BaSrTi2O6 (BST50) (P4/mmm); rigid-ion Morse (force field); mean atomic volume 12.4 A^3/atom
Cu2Mn (Pnma), +3% uniaxial strain along [100]; SevenNet-0 (machine-learned potential) (remark: doubtful: it relaxed to a cell whose proportions differ from the given one's by over 8%); mean atomic volume 12.8 A^3/atom
Al6Fe6Tb (Immm); PBE; mean atomic volume 14.1 A^3/atom
Ag2S (silver(I) sulfide) (Cmcm); RPBE; mean atomic volume 23.0 A^3/atom [experiment: Ag2S (P21/c): volume 17.97 Å³/atom (diffraction)]
beta-germanium(IV) nitride; PBEsol; mean atomic volume 12.4 A^3/atom
Ti2CaBaO6 (P4/mmm); PBEsol; mean atomic volume 11.9 A^3/atom
Al10CoMo (R-3), -1% uniaxial strain along [1-100]; LDA; mean atomic volume 14.5 A^3/atom
Ba2OI2 (Cmmm), -2% uniaxial strain along [010]; WC; mean atomic volume 33.3 A^3/atom
GeSi2 (Imma), at 6 GPa; r²SCAN; mean atomic volume 19.7 A^3/atom
In2NiLa (Cmmm); revPBE; mean atomic volume 24.9 A^3/atom
ReMoO6 (P4/nmm); PBEsol; mean atomic volume 13.5 A^3/atom
Cu3Au3Sn2 (Amm2); PBEsol; mean atomic volume 16.5 A^3/atom